(100)-oriented AlIn2Sc5 surface in I4/mmm, tetragonal, d_slab = 11.1 Å by GGA-PBEsol -> density of states within about 0.2 eV of the Fermi level 1.504 states/eV per atom
Cu2HoSi2 in I4/mmm, tetragonal by GGA-PBEsol -> density of states within about 0.2 eV of the Fermi level 1.202 states/eV per atom, spin polarisation near the Fermi level -78.88 %, largest spin moment on one atom 3.667 μB [observed: ordered moment = 8.22 μB (for Ho, 4.2 K, neutron powder diffraction)]
(001)-oriented Ir8W surface in I4/mmm, tetragonal, d_slab = 5.8 Å by vdW-DF3-opt1 -> density of states within about 0.2 eV of the Fermi level 1.298 states/eV per atom
L12 TiAl3 in Pm-3m, (111) surface, 6.8 Å film by GGA-PBEsol -> density of states within about 0.2 eV of the Fermi level 0.571 states/eV per atom